When tetragonal Mg3ZnO4 (space group No. 123) is calculated with DFT (PBEsol), the minimum optical phonon frequency ω_min at the Γ point (imaginary modes negative) is 146.2 1/cm.
When RbAgAu6S4 (space group Cm) is calculated with PBEsol+D3(BJ) (remark: doubtful: it includes the strain energy of another functional's geometry), the enthalpy of formation is 0.05 eV/atom.
When an ultrathin sheet of Sn2SO (in-plane strain: -1%, biaxial) is calculated with PBE+D3(BJ) (remark: doubtful), the electron affinity χ is 3.47 eV.
We ran PET-OMat-S (machine-learned potential) on tetragonal Y5Ni2Bi (space group No. 140) and found that its enthalpy of formation is -0.47 eV/atom.
We ran DFT (PBE) on hexagonal Pt2Si3 (space group No. 194) ((0001)-plane biaxial strain: -0.75%) (remark: without LO-TO splitting) and found that its highest phonon wavenumber at q = 0 (without LO–TO splitting) is 340 1/cm.
When TaNiSi2 (space group P4/mmm) is calculated with DFT (PBEsol), the enthalpy of formation is -0.34 eV/atom.
We ran DFT-LDA on trigonal TiMo3N4 (space group No. 164) ((0001)-plane biaxial strain: -1%) and found that its out-of-plane strain normal to (0001) is 0.529 %.
We ran GFN1-xTB (tight binding) on CaF2-type cobalt disilicide ((111)-plane biaxial strain: -2.25%) (remark: without LO-TO splitting) and found that its highest phonon wavenumber at q = 0 (without LO–TO splitting) is 354 1/cm.
We ran DFT-LDA on SnGeO4 (space group Cmmm) and found that its minimum optical phonon frequency ω_min at the Γ point (imaginary modes negative) is 116.3 1/cm.
We ran DFT (PBEsol) on PtPdNi2 (space group Cm) (no spin) and found that its atomic volume is 12.6 A^3/atom.
When an ultrathin sheet of ZnO (zinc monoxide) is calculated with HSE06 hybrid DFT, the calculated electronic band gap is 2.25 eV.
We ran PBE+D3 on seifertite (SiO2) (space group Pbcn) and found that its calculated Eg^dir is 5.051 eV. In experiments on SiO2 (P42/mnm), the optical gap is 8.75 eV (single crystal, 290 K, optical absorption threshold).
When cubic NiCo2Te4 (space group No. 227) is calculated with DFT-LDA, the atomic volume is 20.3 A^3/atom.
When orthorhombic HfNiSi2 (space group No. 31) (+1.5% biaxial strain parallel to (001), zero out-of-plane strain) is calculated with CHGNet 0.3.0 (machine-learned potential), the elastic strain energy is 6.066 meV atom⁻¹ and the average in-plane stress (tensile positive) is 4.337 GPa.
When tetragonal Fe2Si3 (space group No. 116) is calculated with r2SCAN+rVV10 (remark: doubtful: it includes the strain energy of another functional's geometry), the enthalpy of formation is -0.21 eV/atom.
We ran r2SCAN meta-GGA on tetragonal Mg2SSe (space group No. 115) ((001)-plane biaxial strain: +1.2%) and found that its elastic strain energy is 1.044 meV atom⁻¹ and its average in-plane stress (tensile positive) is 0.576 GPa.
We ran HSE03 on tetragonal BaSr2Ti3O9 (space group No. 123) (+1.6% biaxial strain parallel to (001), zero out-of-plane strain) and found that its calculated Eg^dir is 3.108 eV.
We ran PET-OMat-S (machine-learned potential) on NbP (space group P63/mmc) (started as NiAs type) and found that its modulus of rigidity (Hill average) is 103.4 GPa, its polycrystalline Young's modulus (Hill) is 258.7 GPa, its energy relative to the I41md phase is 79.91 meV atom⁻¹, its Poisson's ratio (Voigt–Reuss–Hill average) is 0.251, its longitudinal wave speed cL in a polycrystal is 6.980 km/s and its polycrystalline shear wave velocity is 4.023 km/s.
When tetragonal BaPbHf2O6 (space group No. 123) (external pressure of 5 GPa) is calculated with DFT (PBEsol), the unit cell dimension a is 4.101 Å, the lattice constant c is 8.199 Å, the theoretical density is 9.602 g/cc, the average nearest-neighbour interatomic distance is 2.216 Å, the shortest center-to-vertex distance in the Pb coordination polyhedron is 2.896 Å and the largest Pb–ligand distance in the first coordination shell is 2.900 Å.
We ran DFT (PBEsol) on tetragonal Mn2Rh3Au3 (space group No. 115) and found that its total magnetic moment per atom is 0.95 Bohr magnetons per atom.
We ran MACE-MPA-0 (machine-learned potential) on rhombohedral Nb4VC5 (space group No. 166) (+2% biaxial strain parallel to (11-20), zero out-of-plane strain) and found that its elastic strain energy is 19.18 meV atom⁻¹ and its average in-plane stress (tensile positive) is 13.33 GPa.
When zinc blende SiGe (space group No. 216) is calculated with LDA (VWN) (remark: doubtful: it includes the strain energy of another functional's geometry), the energy relative to the I-4m2 phase is -228.2 meV atom⁻¹.
We ran PBE0@PBE on an ultrathin sheet of GaS (gallium monosulfide) and found that its ionization potential (IP) is 7.17 eV.
When YNiO3 (space group Pm-3m) (at 3 GPa) is calculated with DFT (PBEsol), the density of electronic states g(E) within roughly 0.2 eV on either side of the Fermi level is 0.208 states/eV per atom.